Calculated properties

formula  space group  system  functional  remark  result  experiment
S2 Se2 Sn1 Zr1  -  sheet, uniaxial Δa/a_0 = +2% at fixed transverse dimensions, with a the shortest lattice vector  GGA-PBEsol  doubtful  work function Φ 6.18 eV  -
Y2TiSiO7  Cm  -  r2SCAN+rVV10  -  formation enthalpy -3.60 eV per atom  -
Hf1 Si4 Ta1  P2/c  -  GGA-PBE  -  formation enthalpy -0.49 eV per atom  -
As1 Ga1 In1 N1  P3m1  -  GGA-PBEsol  -  V/N 18.6 Å^3/atom  -
Ba2 O6 Pb1 Ru1  C2/m  -  GGA-PBE  -  length of lattice vector a 11.08 Å; b-axis lattice constant 3.378 Å; c 8.051 Å; D_calc 7.482 g/cm3; mean nearest-neighbor separation 2.220 Å; β (conventional cell) 90.09 deg  -
In1 N2 Y1  C2/m  -1% axial strain in the [100] direction  MACE-MPA-0 (machine-learned potential)  -  V/N 13.9 Å^3/atom  -
Hf2Zr2Se4Te3S  -  sheet, +2% uniaxial strain along a shortest lattice vector, other dimensions held  HSE06 hybrid DFT  doubtful: the step to a band edge, which was taken from another method's bands, may not hold here  EA 4.96 eV  -
Al5 Co1 Cu1 Ni3  P4mm  -  DFT-LDA  -  density of states within about 0.2 eV of the Fermi energy 0.421 states/eV per atom; near-E_F spin polarization 4.76 %; largest atomic spin magnetic moment 0.330 μ_B  -
Mo1 S4 W1  P-6m2  +2.4% uniaxial deformation along [11-20], cell otherwise fixed  GW (G0W0@PBE)  -  computed band gap E_g 1.14 eV  unstrained Mo1 S4 W1 (alloy, P63/mmc): band gap 1.4 eV (photoluminescence at ambient conditions)
Ga4InN5  R-3m  -  MACE-MPA-0 (machine-learned potential)  -  single-crystal elastic constant C44 91.44 GPa; ν (Hill average) 0.278; longitudinal wave speed c_L in a polycrystal 6.671 km s⁻¹; v_t (polycrystal) 3.698 km s⁻¹; Θ_D (elastic) 562.9 K  -
Ag1 Fe1 Nd1 Si3  P-6m2  -  r2SCAN meta-GGA  doubtful: the average over energy may be far from the value at the Fermi level itself, and can even change the other way  density of states within about 0.2 eV of the Fermi energy 1.092 states/eV per atom  -
C1 Ca2 La1 P1  P4mm  +0.75% biaxial strain parallel to (001)  PET-OMAD-S (machine-learned potential)  -  V/N 24.6 Å^3/atom  -
Pb2NbSnS6  P4/mmm  -  MS2  doubtful: it includes the strain energy of another functional's geometry  formation enthalpy -0.33 eV per atom  -
Hf1 S8 Ti1 Zr2  P-4m2  -  HSE06 hybrid DFT  -  computed smallest direct gap 1.210 eV  -
AsNbS4  P-6m2  on the lattice of SbNbS4  GGA-PBE  -  density of states within about 0.2 eV of the Fermi energy 0.815 states/eV per atom  -
Re2 S1 Se3  P-6m2  -  PBE+D3(BJ)  -  V/N 18.3 Å^3/atom  -